Crystal; Space group; System; Method; Calculated Eg (direct) [eV]; observed
copper(I) oxide; Pn3̄m; -; HSE06 hybrid DFT; 1.960; band gap = 2.2 eV (0 K)
lanthanum tantalate; I4₁/a; +3.6% (001) biaxial strain; DFT-LDA; 4.571; -
delafossite ScCuO₂; R3̄m; -; r2SCAN0; 4.706; optical gap = 3.88 eV (3-layer polytype, powder, UV-vis absorption spectra)
AgPCO; P2₁/m; -; DFT-LDA; 1.181; -
In₆NP₄As; R3; +1% (0001) biaxial strain; r2SCAN0; 1.317; -
gallium antimonide; R3̄m; -; r2SCAN meta-GGA; 0.344; GaSb (F-43m): band gap = 0.67 eV (direct)
SrBi₂HfO₆; R3; at 3 GPa; TASK; 4.550; -
ordered MgS₀.₅Se₀.₅; R3̄m; -; HSE06 hybrid DFT; 3.702; -